When rock-salt AgCl (Fm-3m) (started as P21/m) is calculated with GFN1-xTB (tight binding), the average volume per atom is 21.7 Å³/atom. Measurements on it find a volume of 21.33 Å³/atom (diffraction).
When K (Im-3m) (+2% uniaxial strain along [110], other dimensions held) is calculated with r2SCAN meta-GGA, the e-ph coupling constant is 0.107 and the 300 K electron mean free path is 61.76 nm. As measured, unstrained K (Im-3m) has an electron–phonon coupling constant of 0.13 (empirical, from tunnelling, Tc and specific heat).
When antifluorite K2Se is calculated with DFT (PBEsol), the GH is 8.80 GPa, the E_Hill is 22.71 GPa, the elastic stiffness constant C11 is 31.38 GPa, the elastic stiffness constant C12 is 11.39 GPa and the elastic stiffness constant C44 is 8.08 GPa.
We ran DFT-LDA on CdI2-type SnSe2 and found that its average volume per atom is 24.5 Å³/atom. Measurements on SnSe2 (P-3m1) find a volume of 25.74 Å³/atom (diffraction).
When AlB2P2As (I-4m2) (+1.5% uniaxial deformation along [001]) is calculated with HSE06@PBE, the calculated min. direct gap is 1.496 eV.
We ran DFT (PBEsol) on xenotime-type LuPO4 and found that its GH is 72.13 GPa, its E_Hill is 187.7 GPa, its elastic stiffness constant C11 is 293.9 GPa, its elastic stiffness constant C12 is 32.76 GPa and its elastic stiffness constant C13 is 104.2 GPa. In experiments on LuPO4 (I41/amd), the shear modulus is 73.3 GPa (Hill average of elastic constants measured by Brillouin scattering), the Young's modulus is 192.1 GPa (Hill average of elastic constants measured by Brillouin scattering), the C11 is 320 GPa (Brillouin scattering), the C12 is 36 GPa (Brillouin scattering) and the C13 is 115 GPa (Brillouin scattering).
When 3C-GaP (pressurized to 0.5 GPa) is calculated with DFT (PBE), the orientationally averaged effective hole mass (harmonic average) is 0.216 mₑ. In the lab, GaP (F-43m) at ambient pressure shows a hole mass of 0.6 m_e (weighted average).
When WMoCuAl5 (P4/mmm) is calculated with PET-OMat-S (machine-learned potential), the ΔEf is -0.18 eV/atom.
When InAuCuSn (P3m1) is calculated with DFT (PBEsol), the mean density of states in a window of roughly ±0.2 eV centred on EF is 0.327 states/eV per atom, the avg. Fermi velocity vF is 10.66 10⁵ m/s, the Drude ħω_p (rms average over x, y and z) is 7.318 eV, the unscreened plasma energy in the basal plane is 7.772 eV, the intraband plasma frequency ωp (E ∥ c) is 6.313 eV and the ρ0λ averaged over transport directions is 10.55 10⁻¹⁶ Ω m².
When Sn2CuIn (P-6m2) is calculated with DFT (PBE), the mean density of states in a window of roughly ±0.2 eV centred on EF is 0.416 states/eV per atom.
When 3C-SiC is calculated with DFT (PBE) (remark: without LO-TO splitting), the ω_max(Γ) is 775 cm^-1. In experiments on it, the highest zone-centre phonon is 797.5 cm⁻¹ (3C (zinc blende), 292 K, FTIR reflectance).
We ran PET-OMAD-S (machine-learned potential) on CaCu5-type SrCu5 (remark: without LO-TO splitting) and found that its ω_max(Γ) is 244 cm^-1.
When ordered Mg0.5Hg0.5S (P-4m2) (+1% isotropic strain within the (001) plane) is calculated with DFT (PBEsol), the total energy per atom referenced to zero strain is 0.640 meV atom⁻¹ and the mean biaxial stress (tension positive) is 0.450 GPa.
When rocksalt ZrN (Fm-3m) (-1.5% isotropic strain within the (001) plane) is calculated with DFT (PBEsol), the ρ is 7.592 g/cc, the average nearest-neighbor distance is 2.242 Å, the shortest bond length from Zr to its first coordination sphere is 2.242 Å, the maximum first-shell Zr–neighbour separation r_max is 2.290 Å and the out-of-plane strain normal to (001) is 0.597 %. In the lab, unstrained ZrN (B1, Fm-3m) shows a density of 7.3 g/cm³ (X-ray).
When ZrNb2CN2 (I4/mmm) is calculated with PET-MAD-S 1.6 (machine-learned potential), the bulk modulus B is 240 GPa.
When CsCl-type MgAu (-0.8% uniaxial deformation along [001]) is calculated with EAM (force field), the total energy per atom referenced to zero strain is -0.098 meV atom⁻¹ and the uniaxial stress (+ tensile, − compressive) is 0.198 GPa.